Simulation summary

HfNi2Si2 [I4/mmm], In substituting for Si, 1 in 10 by r2SCAN -> length of lattice vector a 3.766 angstrom, lattice parameter c 9.724 angstrom, doped-site bond distance d_avg, averaged over the 5 nearest neighbours 2.462 angstrom, per-atom volume change ΔV/V0 3.385 %
trirutile MgBi2O6, (001)-oriented surface, 19.6 Å film by HSE06 -> calculated direct gap Eg,dir 1.522 eV; vs experimental value: MgBi2O6 (P42/mnm): optical gap 1.8 eV (at an unstated temperature, on a degenerate n-type polycrystal)
Ta3WSe8 (tantalum tungsten selenide), sheet by HSEsol -> vacuum work function 5.59 eV
CrIr4 intermetallic, (110) film, about 8 Å thick ({210} on the underlying cubic axes), with Au for the outermost Ir by r2SCAN -> density of states within about 0.2 eV of the Fermi energy 0.863 states/eV per atom, spin polarization near the Fermi level 25.92 %, largest on-site spin moment 2.990 μB
Cu2CdGeTe4 [I-42m] by HSEsol -> calculated E_gap (HOMO-LUMO) 0.569 eV
Sc5SbTe4 [I4/m], neutral vacant Te site, 30-atom cell, from the pure elements by PET-MAD-S 1.6 (machine-learned potential) -> defect formation enthalpy ΔHf 3.18 eV
Sc3Ga2N5 [Immm], (010) surface, 8.9 Å film by rMS-RPBEl (remark: doubtful: it includes the strain energy of another functional's geometry) -> specific surface energy 0.82 J/m^2
GdPd2In intermetallic [Fm-3m], Hf on the Gd site, 1 in 8 by PBEsol -> substitution energy 0.17 eV
rock salt yttrium(III) nitride, F on the N site, 6.25% F by r2SCAN -> length of lattice vector a 4.894 angstrom, doped-site bond distance d_avg, averaged over the 6 nearest neighbours 2.559 angstrom, per-atom volume change ΔV/V0 -0.103 %
SnAs4S7 [Cm] by HSE06 -> calculated electronic band gap 0.88 eV
Co4Ni2Al9 intermetallic [R3] by optB88-vdW -> density of states within about 0.4 eV of the Fermi energy 0.619 states/eV per atom
Hf2Si2TeS [P4mm] by PBEsol -> mean atomic volume 18.6 A^3/atom
AgCuAl2Se4 (silver copper aluminum selenide) [I-42m], (100)-oriented surface, 14.0 Å film by HISS+SOC -> E_vac − E_CBM 4.84 eV
Cd2Hg2STe3 [Pmm2], P on the Te site (site 1 of 3), 1 in 12 by PBEsol -> substitution energy 1.06 eV
Ag8Cu [R-3], (0001) surface, 20.8 Å film by r2SCAN -> density of states within about 0.2 eV of the Fermi energy 0.268 states/eV per atom
In6Te2Se3S [P3m1], Pb on the In site (site 6 of 6), 1 in 18 by HSE06+D3(BJ) (remark: doubtful: it includes the strain energy of another functional's geometry) -> substitution energy 1.44 eV
Sc2Se3 (scandium sesquiselenide) [P21/m] by HSE06 -> mean atomic volume 24.8 A^3/atom
CsPbIBr2 (cesium lead iodide dibromide) [Cmc21] by PBEsol -> calculated electronic band gap 2.66 eV
SnClBr [Pnma], neutral native Cl interstitial, 24-atom cell, from the pure elements by r2SCAN+rVV10 -> defect formation enthalpy ΔHf 0.39 eV
Cs3F2Cl [P-3m1] by TM (remark: doubtful) -> harmonic average of the effective mass of holes over crystal directions 3.951 m_0
Zr4TiC5 [C2/m], Hf substituting for Zr (site 1 of 2), 1 in 12 by HSE06 (remark: doubtful: it includes the strain energy of another functional's geometry) -> substitution energy -0.10 eV
SrRhSn intermetallic [P4/nmm], (100)-oriented surface, 13.4 Å film by WC -> density of states within about 0.2 eV of the Fermi energy 0.668 states/eV per atom
Cs2KIrF6 (cesium potassium iridium fluoride) [Fm-3m], (110)-oriented surface, 6.4 Å film by r2SCAN -> calculated direct gap Eg,dir 2.802 eV
LiH2N [C2/c] by LDA -> harmonic average of the effective mass of holes over crystal directions 1.081 m_0